Simulation summary

1. P3 S2 Te1 Y6 (C2/m): HSE06 calculated band gap 0.00 eV
2. Ba1 N2 Zr1 (P4/nmm), at 16 GPa: MGGAC calculated band gap 1.48 eV; vs observed: Ba1 N2 Zr1 (P4/nmm) at ambient pressure: band gap 1.97 eV (polycrystal, optical absorption edge)
3. Au2 Cs4 P1 Sb1 (Amm2): r2SCAN50 calculated band gap 3.49 eV
4. SiGe9 (I-4m2), +1.6% uniaxial strain along [110]: r2SCAN0 calculated band gap 1.56 eV